Computed values

Calculations on KNa₅S₆ (potassium sodium sulfide) (space group Amm2, #38) with LDA yield a formation enthalpy of -0.9 eV atom⁻¹. With MS2, we obtain for RuAl (space group R-3m) a formation enthalpy of -0.3 eV atom⁻¹. In the lab, RuAl (Pm-3m) shows a formation enthalpy of -109 kJ/mol (calorimetry). Calculations on ordered ZnBr₁.₅I₀.₅ (space group P6̄m2, #187) with PET-MAD-S 1.6 (machine-learned potential) yield a formation enthalpy of -0.7 eV atom⁻¹. With vdW-DF, we obtain for In₃Ga₃Sb₂As₄ (space group Pm, #6) a formation enthalpy of -0.2 eV atom⁻¹. Calculations on Nb₂TiC₃ (niobium titanium carbide) (space group P3̄m1, #164) with PBE yield a formation enthalpy of -0.7 eV atom⁻¹. With revTPSS, we obtain for Zr₂CN (space group Fmmm, #69) (remark: doubtful: it includes the strain energy of another functional's geometry) a formation enthalpy of -1.5 eV atom⁻¹. Calculations on O3-NaVS₂ (space group R3̄m, #166) with MACE-MPA-0 (machine-learned potential) yield a formation enthalpy of -1.0 eV atom⁻¹. With PBEsol, we obtain for RuCoGa₂ intermetallic (space group P4/mmm, #123) (remark: doubtful: it includes the strain energy of another functional's geometry) a formation enthalpy of -0.3 eV atom⁻¹. Calculations on Sr₂Ta₂Ir₄Ga intermetallic (space group C2/m, #12) with r2SCAN (remark: doubtful: it includes the strain energy of another functional's geometry) yield a formation enthalpy of -0.6 eV atom⁻¹. With SevenNet-l3i5 (machine-learned potential), we obtain for LaTaO₄ (lanthanum tantalum oxide) (space group Pmn2₁, #31) a formation enthalpy of -3.1 eV atom⁻¹. Calculations on Ag2CdPb (space group Pmm2) with SevenNet-l3i5 (machine-learned potential) yield a formation enthalpy of 0.0 eV atom⁻¹. Calculations on ordered Sc₀.₅In₀.₅N (space group P4/mmm, #123) with PBE yield a formation enthalpy of -0.8 eV atom⁻¹. With LDA, we obtain for cubic ZrO2 (space group Fm-3m) a formation enthalpy of -3.8 eV atom⁻¹. As measured, ZrO2 (phase not stated) has a formation enthalpy of -1097 kJ/mol (298 K). Calculations on CuNbO₃ (copper niobium oxide) (space group Cmcm, #63) with PBEsol yield a formation enthalpy of -1.9 eV atom⁻¹. With LDA, we obtain for TiN (titanium nitride) (space group P6₃/mmc, #194) a formation enthalpy of -1.9 eV atom⁻¹. In the lab, TiN (Fm-3m) shows a formation enthalpy of -80 kcal/mol (298 K). Calculations on Ca₃PbSe₄ (calcium lead selenide) (space group Pmmm, #47) with PBEsol yield a formation enthalpy of -1.7 eV atom⁻¹.